Calculated properties

Sn₂Cd₄Se₃Te₃ (#156) was studied in DFT-PBEsol, where its cell volume per atom equals 34 Å³/atom.
In₂RuFeO₆ (#146) was studied in MACE-MPA-0 (machine-learned potential), where its cell volume per atom equals 12 Å³/atom.
ZnCd3Se4 (I-42m) (-2.4% uniaxial strain along [110]) was studied in DFT (LDA), where its cell volume per atom equals 23 Å³/atom.
MnCu (#166) was studied in PET-OMat-S (machine-learned potential), where its cell volume per atom equals 12 Å³/atom.
Ni₂Ge (dinickel germanide) (#194) (at 5 GPa) was studied in DFT-PBE, where its cell volume per atom equals 12 Å³/atom.
Within SevenNet-0 (machine-learned potential), InSc2N3 (P-3m1) (-0.8% biaxial strain in the (0001) plane) is found to have a cell volume per atom of 12 Å³/atom.
Al₂O₃ (aluminium oxide) (#160) (uniaxial [0001] strain of -1.2%) was studied in rigid-ion Morse (force field), where its cell volume per atom equals 9 Å³/atom. When unstrained Al2O3 (R-3c) is measured, the volume is 8.50 Å³/atom (diffraction).
Within DFT-PBEsol, BiScO₃ (bismuth scandium oxide) (#99) is found to have a cell volume per atom of 14 Å³/atom. As measured, BiScO3 (C2) has a volume of 13.73 Å³/atom (diffraction).
Within DFT-PBEsol, Sr₂HfTiO₆ (#87) ((001) biaxial strain, ε = -3%) is found to have a cell volume per atom of 12 Å³/atom.
Li₄Ag₂ZnGe (#160) was studied in SevenNet-0 (machine-learned potential), where its cell volume per atom equals 16 Å³/atom.
Within MACE-MPA-0 (machine-learned potential), Ga₂NAs (#156) (uniaxial [112̄0] strain of -1%) is found to have a cell volume per atom of 17 Å³/atom.
Within DFT-PBE, altaite (lead(II) telluride) is found to have a cell volume per atom of 36 Å³/atom. As measured, it has a volume of 33.60 Å³/atom (diffraction).
Within PET-OMat-S+D3(BJ) (machine-learned potential), Ga₃AlAs₄ (#38) (uniaxial [001] strain of -3%) is found to have a cell volume per atom of 23 Å³/atom.
Within PET-OMat-S (machine-learned potential), Pt₂CoNiSi₄ (#6) is found to have a cell volume per atom of 14 Å³/atom.
Ga₇N₂P₅ (#160) ((0001) biaxial strain, ε = +1.5%) was studied in GFN1-xTB (tight binding), where its cell volume per atom equals 20 Å³/atom.
Within DFT (LDA), PbSi₄CGe₄ (#160) (at 3 GPa) is found to have a cell volume per atom of 19 Å³/atom.
cubic caesium antimonide (uniaxial [110] strain of +1.2%) was studied in PET-OMAD-S (machine-learned potential), where its cell volume per atom equals 46 Å³/atom.
Within PBE+D3(BJ), AsTaBr₈ (#10) is found to have a cell volume per atom of 30 Å³/atom.
Within DFT-PBEsol, K₂MnS₂ (#72) (uniaxial [100] strain of -1.6%) is found to have a cell volume per atom of 26 Å³/atom. In the lab, unstrained K2MnS2 (Ibam) shows a volume of 27.06 Å³/atom (diffraction).
Within revPBE, ScGaAl₂N₄ (#156) is found to have a cell volume per atom of 12 Å³/atom.
Within PET-OMat-S (machine-learned potential), BaSrHf₂O₆ (#123) ((100) biaxial strain, ε = +1%) is found to have a cell volume per atom of 15 Å³/atom.
Sc₂Fe₂Sn (#127) was studied in DFT-PBE, where its cell volume per atom equals 18 Å³/atom.
HfMoCN (P3m1) was studied in PW91, where its cell volume per atom equals 11 Å³/atom.
Cd₄SSeTe₂ (#6) ((001) biaxial strain, ε = -3%) was studied in DFT-PBEsol, where its cell volume per atom equals 29 Å³/atom.